Simulation summary

DFT (PBE) run on GaAl3B2AsP5 (Cm, no. 8) finished: volume per atom = 18 Å³ per atom
DFT (PBEsol) run on B3Sb2As (Imm2, no. 44) finished: volume per atom = 16 Å³ per atom
MACE-MPA-0 (machine-learned potential) run on GaInO3 (R-3) finished: volume per atom = 12 Å³ per atom [measured: GaInO3 (P63/mmc): volume = 11.42 Å³/atom (diffraction)]
DFT (PBEsol) run on ordered Mg0.25Zn0.25Cd0.5O (Amm2, no. 38) finished: volume per atom = 15 Å³ per atom